HSE12s run on chalcopyrite copper aluminum ditelluride, uniaxial [100] strain of -0.8% finished: calculated smallest direct gap = 2.360 eV [experiment: unstrained CuAlTe2 (I-42d): band gap = 2.06 eV]
SevenNet-0 (machine-learned potential) run on tetragonal Mg5Hg2S7 [I-4m2] finished: elastic constant C44 = 26.70 GPa, Poisson's ratio (Hill average) = 0.338, longitudinal speed of sound in a polycrystal = 4.583 km/s, transverse speed of sound in a polycrystal = 2.266 km/s, elastic Debye temperature = 261.9 K
CAM-B3LYP run on monoclinic Zn4SSe3 [Pm] finished: calculated band gap = 5.1 eV
DFT (PBEsol) run on hexagonal Al3Hf4 [P6/mmm], (0001) biaxial strain, ε = +3% finished: volume = 19 Å³ per atom
DFT (r2SCAN) run on monoclinic MnMoCl5 [C2/c] finished: mean distance from the Cl site to its 2 nearest neighbours = 2.415 Å
SevenNet-0 (machine-learned potential) run on monoclinic Pt3Fe5 [C2/m] finished: lowest optical phonon at the zone centre (negative if imaginary) = -48.54 cm⁻¹
PBEsol+DMFT run on monoclinic TiSnSSe3 [Pm] finished: largest lasting moment of a d shell in the paramagnet = 0.049 μB, largest instantaneous moment of a d shell = 1.438 μB, mass enhancement of the quasiparticles = 1.022
hybrid DFT (HSE06) run on tetragonal La2Mg2Sb2P [I4/mmm] finished: formation energy = -1.0 eV per atom
SCAN run on cubic Zn6NAsBi2 [Fm-3m] finished: density of states within about 0.2 eV of the Fermi level = 0.370 states/eV per atom
r2SCAN+rVV10 run on tetragonal MoCrTi2 [P4/mmm] finished: net magnetic moment = 0.7 μB per atom
hybrid DFT (HSE06) run on orthorhombic GaAlAu4Y6 [Pmmm] finished: density of states within about 0.4 eV of the Fermi level = 0.424 states/eV per atom
DFT (PBEsol) run on tetragonal NbZr2Si2 [P4/mbm], uniaxial [110] strain of -2.4% finished: density of states within about 0.2 eV of the Fermi level = 0.412 states/eV per atom, energy relative to the unstrained cell = 9.101 meV/atom, uniaxial stress, positive in tension = -6.764 GPa
DFT (PBEsol) run on monoclinic Cr3WP6Sb2 [Cm] finished: formation energy = -0.3 eV per atom
PET-OMAD-S (machine-learned potential) run on monoclinic GaIn3Te3Se [Cm], uniaxial [010] strain of +0.75% finished: volume = 27 Å³ per atom
DFT (r2SCAN) run on triclinic SnTiMg4O8 [P-1], under biaxial strain of -1.5% in the (001) plane, other dimensions fixed (remark: doubtful) finished: hole mass (harmonic mean over directions) = 2.053 m_e
hybrid DFT (HSE06) run on orthorhombic ZnAl5Rh2Y6Ge4 [Amm2] finished: density of states within about 0.4 eV of the Fermi level = 0.205 states/eV per atom
MACE-MPA-0 (machine-learned potential) run on monoclinic PtI2Br [C2/c] finished: volume = 35 Å³ per atom
SevenNet-l3i5+D3(BJ) (machine-learned potential) run on orthorhombic strontium indate [Ama2] finished: volume = 18 Å³ per atom [experiment: SrIn2O4 (Pnma): volume = 13.10 Å³/atom (diffraction)]
MACE-MPA-0 (machine-learned potential) run on Au2ZnO4 [I41/a] finished: lowest optical phonon at the zone centre (negative if imaginary) = -25.98 cm⁻¹
DFT (r2SCAN) run on rhombohedral CuK4Br5 [R3m] finished: mean electron effective mass = 0.53 electron masses
DFT (r2SCAN) run on Mn3NiAl4 [Pmmm] finished: lattice constant a = 3.069 Å, lattice constant b = 4.150 Å, lattice constant c = 8.336 Å, density = 5.184 g/cm³, mean distance to the nearest neighbour = 2.547 Å
DFT (PBEsol) run on monoclinic Al4CuNi4Ir [Cm], (100) biaxial strain, ε = -3% finished: longest distance from Cu to its first shell of neighbours = 2.703 Å, strain normal to the (100) plane = 2.886 %
DFT (r2SCAN) run on rhombohedral PbHfZn2O6 [R3] finished: hole mass (harmonic mean over directions) = 1.765 m_e
rSCAN run on HfRhPtZn [I-4m2] finished: density of states within about 0.2 eV of the Fermi level = 0.268 states/eV per atom, mean Fermi velocity = 7.715 10⁵ m/s
r2SCAN+rVV10 run on Hf3V2Se9Te [P3m1] finished: volume = 24 Å³ per atom
hybrid DFT (HSE06) run on hexagonal zinc telluride [P6422], under biaxial strain of -3% in the (10-10) plane, other dimensions fixed finished: mean distance to the nearest neighbour = 2.637 Å, shortest distance from Zn to its first shell of neighbours = 2.631 Å, longest distance from Zn to its first shell of neighbours = 2.652 Å
TM run on ε-niobium nitride, under 3 GPa pressure finished: density of states within about 0.2 eV of the Fermi level = 0.522 states/eV per atom
DFT (PBEsol) run on Li2BaCrO4 [I-42m], spins up-up-down-down finished: mean distance to the nearest neighbour = 1.955 Å
HSE06+D3(BJ) run on orthorhombic C16H8Te3 [P212121] (remark: doubtful: it includes the strain energy of another functional's geometry) finished: formation energy = 0.2 eV per atom
HSEsol run on TiNi2Ga [P4/mmm] finished: bulk modulus = 177 GPa
DFT (r2SCAN) run on rhombohedral barium hexafluoroiridate(IV) [R-3m] finished: net magnetic moment = 0.1 μB per atom
MS1 run on tetragonal Ni4Co4Fe [I4/mmm] finished: density of states within about 0.2 eV of the Fermi level = 0.954 states/eV per atom, spin polarisation near the Fermi level = -69.63 %, largest spin moment on one atom = 2.834 μB